Computed values

| Compound | Space group | System | measured | Method | Result |
|---|---|---|---|---|---|
| TlHBr2 | I4/mcm | +1.5% shear strain between [110] and [001] | - | DFT-HSE06 | calculated bandgap energy 3.46 eV |
| Ti4AlC2Te | P-6m2 | on the lattice of Ti4AlC2Se | - | DFT (LDA) | mean density of states in a window of roughly ±0.2 eV centred on E_F 0.287 states/eV per atom |
| Bi2SO6 | Cmce | - | - | DFT-HSE06 | calculated bandgap energy 2.26 eV |
| NbVN | P4/nmm | - | - | r2SCAN+rVV10 | mean density of states in a window of roughly ±0.2 eV centred on E_F 0.452 states/eV per atom |
| PdNi2B | Cmcm | +1% biaxial strain in the (001) plane, other dimensions held | - | SCAN | mean density of states in a window of roughly ±0.2 eV centred on E_F 0.618 states/eV per atom |
| CuGaO2 | Pna21 | -0.8% uniaxial strain along [001] | unstrained CuGaO2 (Pna21): volume 11.90 Å³/atom (293 K, diffraction) | DFT-PBEsol | mean atomic volume 11.6 Å^3/atom |
| Pt5GeP | P4/mmm | on the lattice of Pt5SnP | - | DFT-PBEsol | calculated bandgap energy 0.00 eV |
| TiNi4Zn2Ge | P4/mmm | P4/mmm order with 100% unlike pairs | - | TM | mean density of states in a window of roughly ±0.4 eV centred on E_F 0.662 states/eV per atom |
| AsS | C2/c | at 1.5 GPa | - | rev-vdW-DF2 | longest As–X distance (X = first-shell neighbor) 2.283 Å; volumetric strain -8.120 % |
| K2SnAs2 | Ibam | +0.8% uniaxial strain along [010] | - | DFT-PBEsol | average electron effective mass 0.16 m_0 |
| Ta6O | C2/m | at 9 GPa | - | r2SCAN+SOC | mean density of states in a window of roughly ±0.4 eV centred on E_F 0.588 states/eV per atom |
| NaBaLaBr6 | P3 | +1% biaxial strain in the (0001) plane, other dimensions held | - | PET-MAD-S 1.6 (machine-learned potential) | E_strain 1.268 meV per atom; mean biaxial stress (tension positive) 0.644 GPa |